{"formula": "Be2HgZnSe4", "sg": "Cm, #8", "case": "applied [100]–[010] shear of +3.6%", "xc": "r2SCAN", "energy relative to the unstrained cell [meV/atom]": 2.241, "shear stress [GPa]": 0.933}
{"formula": "TaRh", "sg": "P4/mmm, #123", "case": "using the TaPt cell parameters", "xc": "BEEF-vdW", "density of states within about 0.2 eV of the Fermi level [states/eV per atom]": 0.864, "mean Fermi velocity [10⁵ m/s]": 5.998}
{"formula": "K3BrI2", "sg": "P-3m1, #164", "xc": "HSE06", "volume [Å³/atom]": 42.6}
{"formula": "BeZn4S5", "sg": "I-4m2, #119", "case": "+2.4% equibiaxial strain in (001)", "xc": "PBEsol", "energy relative to the unstrained cell [meV/atom]": 6.449, "mean in-plane stress, positive in tension [GPa]": 2.321}
{"formula": "paratellurite (TeO2)", "case": "-3% equibiaxial strain in (110)", "xc": "PBEsol", "remark": "without LO-TO splitting", "top optical phonon [cm-1]": 721, "lab value": "unstrained TeO2 (P43212): highest zone-centre phonon 786 cm⁻¹ (single crystal, 85 K, Raman scattering)"}
{"formula": "PdGaO2", "sg": "R-3m, #166", "xc": "HSE06", "density of states within about 0.2 eV of the Fermi level [states/eV per atom]": 0.079}
{"formula": "RbNaAu4P2", "sg": "I-4, #82", "xc": "LDA", "hole mass (harmonic mean over directions) [m_e]": 0.185}
{"formula": "Ga5P4Sb", "sg": "R3m, #160", "xc": "HISS", "computed band gap [eV]": 0.92}
{"formula": "KSeO4", "sg": "P-1", "xc": "HSE06", "highest zone-centre vibration of the computed cell [cm⁻¹]": 987.2}
{"formula": "Hf2MnIr", "sg": "Fm-3m, #225", "xc": "WC", "density of states within about 0.2 eV of the Fermi level [states/eV per atom]": 0.282}
{"formula": "BeZn4STe4", "sg": "I-4, #82", "xc": "PBEsol", "volume [Å³/atom]": 24.7}
{"formula": "BaNi3", "sg": "R-3m", "case": "+2% uniaxial strain along [0001]", "xc": "PBEsol", "volume [Å³/atom]": 19.0}
{"formula": "LiSr2CuSb2", "sg": "P-6m2", "xc": "HSE06", "computed band gap [eV]": 0.92}
{"formula": "Ta5Zn", "sg": "P-62m, #189", "xc": "HSE06", "remark": "without LO-TO splitting", "top optical phonon [cm-1]": 186}
{"formula": "InGaAlP3", "sg": "P3m1, #156", "case": "+0.5% equibiaxial strain in (0001)", "xc": "r2SCAN", "strain normal to the (0001) plane [%]": -0.243}
{"formula": "HfSe2I2", "sg": "C2/m, #12", "xc": "HSE06+D3", "lowest optical phonon at the zone centre (negative if imaginary) [cm⁻¹]": 44.38}
{"formula": "Cs2Li3At5", "sg": "C2/m, #12", "case": "+3.6% (100) biaxial strain, out-of-plane dimension fixed", "xc": "r2SCAN", "computed smallest direct gap [eV]": 3.446}
{"formula": "Ti4MoWC4", "sg": "Pm", "case": "-0.75% biaxial strain in the (001) plane", "xc": "r2SCAN", "lattice constant a [Å]": 5.221, "lattice constant b [Å]": 3.015, "lattice constant c [Å]": 7.503, "density [g/cm³]": 7.506, "mean distance to the nearest neighbour [Å]": 2.105, "shortest distance from Ti to its first shell of neighbours [Å]": 2.084}
{"formula": "Zr2N2Te", "sg": "P63/mmc, #194", "case": "+2% equibiaxial strain in (0001)", "xc": "PET-MAD-S 1.6 (machine-learned potential)", "volume [Å³/atom]": 17.2}
{"formula": "ClI", "sg": "P21/c", "xc": "HSE06+D3", "computed band gap [eV]": 2.46}
{"formula": "SnSiGe2", "sg": "R3m, #160", "case": "at 1 GPa", "xc": "HSE06", "remark": "doubtful", "computed smallest direct gap [eV]": 0.312}
{"formula": "Hg2BrI", "sg": "P42cm, #101", "xc": "r2SCAN+D3(BJ)", "energy of formation [eV/atom]": -0.11}
{"formula": "Pt4TiGa3Ge4", "sg": "P-43m, #215", "xc": "MACE-MPA-0 (machine-learned potential)", "volume [Å³/atom]": 18.2}
{"formula": "LiClF6", "sg": "R-3, #148", "xc": "HSE06", "remark": "doubtful: it relaxed to a cell whose proportions differ from the given one's by over 8%", "computed smallest direct gap [eV]": 4.495, "hole mass (harmonic mean over directions) [m_e]": 3.883}